With PBE, we obtain for ZnSe (P6422) (remark: without LO-TO splitting) an ω_max(Γ) of 218 cm⁻¹. Experiment gives ZnSe (zinc blende, F-43m) a highest zone-centre phonon of 205 cm⁻¹ (powder, 300 K, Raman scattering).